Within AM05, trigonal Hg5MgSe4Te2 (P31m) is found to have a formation energy of -0.41 eV per atom.
LuSc5N6 (P-3m1) was studied in PET-MAD-S 1.6 (machine-learned potential), where its frequency of the lowest Γ-point optical mode (negative values denote imaginary frequencies) equals 91.77 cm-1.
tetragonal AgHf3 (P4/mmm) was studied in optPBE-vdW, where its formation energy equals -0.06 eV per atom.
Within RPA@r2SCAN, hexagonal HfScN2 (P6_3/mmc) is found to have a relative energy E_rel (reference: P4/mmm structure) of 86.54 meV atom⁻¹.
orthorhombic Ag3AuLa2 (Pmm2) (at 2 GPa) was studied in r²SCAN, where its frequency of the lowest Γ-point optical mode (negative values denote imaginary frequencies) equals 53.46 cm-1.
tetragonal Bi2MgCaRb2 (P-4m2) was studied in LDA, where its electron effective mass m* equals 0.09 mₑ.
Within GGA-PBEsol, monoclinic MoZr4 (C2/m) is found to have a volume of 20.5 Å^3/atom.
A15 SnMo3 (Pm-3n) (-2% biaxial strain in the (001) plane) was studied in TM, where its theoretical electronic band gap equals 0.00 eV.
Within TM, NbMoPd (P4/nmm) (+2% biaxial strain in the (001) plane) is found to have a volume of 16.4 Å^3/atom.
magnesium metagermanate ilmenite was studied in LDA (remark: doubtful: it includes the strain energy of another functional's geometry), where its formation energy equals -2.50 eV per atom. In the lab, MgGeO3 (phase not stated) shows a formation enthalpy of -1208.3 kJ/mol (298 K).
Within r²SCAN, orthorhombic ScZrLa2Ge2 (Immm) is found to have a frequency of the lowest Γ-point optical mode (negative values denote imaginary frequencies) of 72.00 cm-1.
triclinic BiSb3S4Br4 (P1) was studied in r2SCAN+D3(BJ), where its average distance from Bi to its 5 nearest neighbors equals 2.810 Å.
monoclinic magnesium tungstate (P2_1/c) was studied in HSE, where its theoretical smallest valence-to-conduction band gap at the same k-point equals 6.675 eV. In experiments on MgWO4 (P2/c), the optical gap is 4.17 eV (at an unstated temperature, by ultraviolet–visible spectroscopy, on a sample made by solid-state reaction).
trigonal AlCo2Si2 (P-3m1) was studied in r²SCAN (remark: without LO-TO splitting), where its highest Γ-point phonon frequency equals 445 cm-1.
Within r²SCAN, cubic copper nitride (+2.4% biaxial strain in the (110) plane) is found to have a frequency of the lowest Γ-point optical mode (negative values denote imaginary frequencies) of 86.40 cm-1.
Within r2SCAN+rVV10, orthorhombic CoMnLa2Si6 (Amm2) is found to have a volume of 17.0 Å^3/atom.
Within r²SCAN, SnGe3C2 (P3m1) (+1.6% biaxial strain in the (0001) plane) is found to have a DOS near EF (about ±0.2 eV) of 0.106 states/eV per atom, an energy difference ΔE with respect to the unstrained lattice of 6.106 meV atom⁻¹ and an avg. in-plane stress (+ = tension) of 3.588 GPa.
cubic triiron silicide (Fm-3m) was studied in PET-OMat-S (machine-learned potential) (remark: without LO-TO splitting), where its highest Γ-point phonon frequency equals 337 cm-1.
rhombohedral Ge3Si7 (R3m) was studied in HSE (remark: without LO-TO splitting), where its highest Γ-point phonon frequency equals 509 cm-1. As measured, Ge3Si7 (alloy, Fd-3m) has a highest zone-centre phonon of 499 cm⁻¹ (film, Raman).
tetragonal Nb4SiGe3Se4 (I-42m) was studied in r2SCAN+D3(BJ), where its formation energy equals -0.63 eV per atom.
Within rVV10, monoclinic SnVSSe3 (Cm) (on the lattice of ZrSnSSe3) is found to have a net spin moment of 0.17 μ_B/atom.
orthorhombic CuCs4Br3 (Cmmm) was studied in PET-MAD-S 1.6+D3(BJ) (machine-learned potential), where its Debye temperature from elastic wave velocities equals 109.6 K.
orthorhombic barium cuprate (Cmcm) was studied in r2SCAN+rVV10, where its formation energy equals -1.89 eV per atom.
orthorhombic AlCuTi2 (Pmmm) was studied in EAM (force field) (remark: doubtful: it relaxed to a cell whose proportions differ from the given one's by over 8%), where its incompressibility equals 102 GPa.
Within r²SCAN, rhombohedral molybdenum mononitride (R3m) (on the lattice of TiN) is found to have a resistivity–mean free path product in the basal plane of 5.978 10⁻¹⁶ Ω m² and a ρλ figure of merit for c-axis transport of 21.70 10⁻¹⁶ Ω m².
Within MACE-MPA-0 (machine-learned potential), tetragonal Zn2AuZr3 (P4/mmm) is found to have an incompressibility of 104 GPa.
Ti4RuAg (P4/mmm) was studied in r2SCAN+SOC, where its DOS near EF (about ±0.2 eV) equals 0.525 states/eV per atom.
orthorhombic WHfO5 (Amm2) was studied in HSE (remark: doubtful), where its directional harmonic mean hole mass ⟨1/mh*⟩⁻¹ equals 2.693 mₑ.
trigonal Bi2CaO6 (P-31m) was studied in GGA-PBEsol, where its ε∞ (isotropic average) equals 4.748 and its n_avg (long-wavelength limit, mean over directions) equals 2.179.
In3GaP3Sb (Pmm2) was studied in r²SCAN, where its volume equals 26.3 Å^3/atom.
Within r²SCAN, orthorhombic HgCdMgS3 (Imm2) is found to have a ρ of 4.869 g cm⁻³, a ⟨dNN⟩ of 2.502 Å, a lattice parameter a of 4.130 Å, a lattice parameter b of 4.132 Å, a lattice parameter c of 17.33 Å and a mean S-site bond distance (CN = 4) of 2.521 Å.
B19 AuTi was studied in PET-OMat-S (machine-learned potential), where its frequency of the lowest Γ-point optical mode (negative values denote imaginary frequencies) equals 68.80 cm-1.